First-principles data

Compound, Symmetry, Case, Functional, Remark, Calculated bandgap [eV], experiment
orthorhombic Y₂ScInN₄ (yttrium scandium indium nitride), "Pmmm, orthorhombic", [100]–[010] shear strain: +4.5%, r²SCANh, -, 1.6, -
trigonal CdZnS₂ (cadmium zinc sulfide), "P3m1, trigonal", -, LDA, -, 1.0, -
hexagonal WMoN₂ (tungsten molybdenum nitride), "P-6m2, hexagonal", ε_biax = -1.2% in the (0001) plane, vdW-DF-C09, -, 0.0, -
trigonal Ge₂Si, "P-3m1, trigonal", -, HSE06, -, 0.9, -
trigonal InAlN₂ (indium aluminum nitride), "P3m1, trigonal", -, HSE06, -, 2.1, "Al0.5In0.5N (alloy, wurtzite, P63mc): optical gap = 2.56 eV (film, sputtered on sapphire, degenerate n-type 10^20-10^21 cm-3, Burstein-Moss shifted)"
rhombohedral Bi₂Te₃ (bismuth telluride), "R-3m, rhombohedral", ε_biax = -0.75% in the (0001) plane, WC, -, 0.2, unstrained Bi2Te3 (R-3m): band gap = 0.13 eV (298 K)
LaLuO3, P3m1, +2% biaxial strain in the (0001) plane, HSE06@PBE, -, 5.9, "LaLuO3 (Pnma): optical gap = 5.6 eV (at an unstated temperature, on a single crystal)"
CdZn2SeTe2, Cm, on the lattice of CdZn2STe2, HSE06, -, 1.8, -
beta-tridymite silica, -, -, PBE+D3(BJ), -, 5.4, "SiO2 (amorphous, fused silica): band gap = 9.0 eV (298 K)"
Na2Bi2S3Te, Cm, +1.6% uniaxial strain along [100], GLLB-SC, -, 2.3, -
rhombohedral ZnSb₂TiS₆, "R3, rhombohedral", -, PBEsol+U, -, 0.7, -
Sn5Ge3O8, Imm2, -, HSE06@PBE, -, 0.8, -
InGaS3, R32, -, HSE06+D3(BJ)-ATM, -, 1.3, InGaS3 (P61): band gap = 2.73 eV (imaging spectroscopic ellipsometry)
alpha-aluminum phosphate, -, +1.5% [11-20] uniaxial strain, PBEsol, -, 5.6, unstrained AlPO4 (phase not stated): optical gap = 8.1 eV
hexagonal SiGe, "P-6m2, hexagonal", -, GFN1-xTB (tight binding), doubtful: the gap is so narrow that the bands may be crossed or inverted, 0.1, "Si0.5Ge0.5 (alloy, amorphous): optical gap = 1.43 eV (film, hydrogenated a-Si,Ge:H, about 50 at.% Ge, magnetron sputtered, Tauc plot)"
tetragonal MgZnSe₂ (magnesium zinc selenide), "P-4m2, tetragonal", -, PBE, -, 1.7, -